Computed values

revPBE run on Si2GeSn [Pmma] finished: density of states within about 0.2 eV of the Fermi level = 0.106 states/eV per atom
SCAN run on ScCu2AlO4 [P-3m1] (remark: doubtful) finished: hole mass (harmonic mean over directions) = 1.273 m_e
PET-MAD-S 1.6 (machine-learned potential) run on Ca2NF [R-3m] finished: energy of formation = -2.28 eV per atom
PET-OMAD-S (machine-learned potential) run on Hf2TaC3 [P-3m1] finished: lowest optical phonon at the zone centre (negative if imaginary) = 112.4 cm⁻¹
PET-MAD-S 1.6 (machine-learned potential) run on Ga4AlBN6 [P3m1] finished: lowest optical phonon at the zone centre (negative if imaginary) = 83.12 cm⁻¹
PBE run on CrFe11Si4 [R-3m] finished: energy of formation = -0.31 eV per atom
LDA run on h-BN finished: volume = 8.7 Å³ per atom [experiment: volume 9.04 Å³/atom (diffraction)]
HSE06@PBE run on GaAl4Sb5 [Imm2] finished: calculated smallest direct gap = 1.742 eV [experiment: Al0.8Ga0.2Sb (alloy, F-43m): band gap 1.49 eV (300 K, cast ingot, p-type 8.6e17 to 2.8e18 cm-3, optical)]
PBE+U run on Pr3CdC [Pm-3m], on the lattice of Pr3AlC finished: density of states within about 0.2 eV of the Fermi level = 0.952 states/eV per atom, spin polarisation near the Fermi level = -1.44 %, largest spin moment on one atom = 1.991 μB
PET-OMat-S (machine-learned potential) run on NbFeSb half-Heusler, shear strain of +6.75% between the [001] and [110] directions finished: energy relative to the unstrained cell = 16.66 meV/atom, shear stress = 4.498 GPa
PBEsol run on TiMoN2 [P-3m1], at 5 GPa (remark: doubtful) finished: mean Fermi velocity = 3.562 10⁵ m/s
PBE run on Cu2MgSiO4 [P-3m1], pressurized to 6 GPa finished: lattice constant a = 2.895 Å, lattice constant c = 11.59 Å, density = 4.807 g/cm³, mean distance to the nearest neighbour = 1.839 Å, shortest distance from Si to its first shell of neighbours = 1.890 Å, longest distance from Si to its first shell of neighbours = 1.890 Å
PBEsol run on Fe3CoPd4Ni4 [Pmm2] finished: longest distance from Co to its first shell of neighbours = 2.566 Å
PBE0 run on CuAu-ordered InGaSb2 finished: calculated smallest direct gap = 1.263 eV [experiment: Ga0.5In0.5Sb (alloy, F-43m): band gap 0.34 eV]
PBE+U run on GdCuAl2 [R-3m] finished: lattice constant a = 5.517 Å, lattice constant c = 25.29 Å
r2SCAN run on B2 RuTi [Pm-3m] finished: density of states within about 0.2 eV of the Fermi level = 0.226 states/eV per atom, mean Fermi velocity = 7.436 10⁵ m/s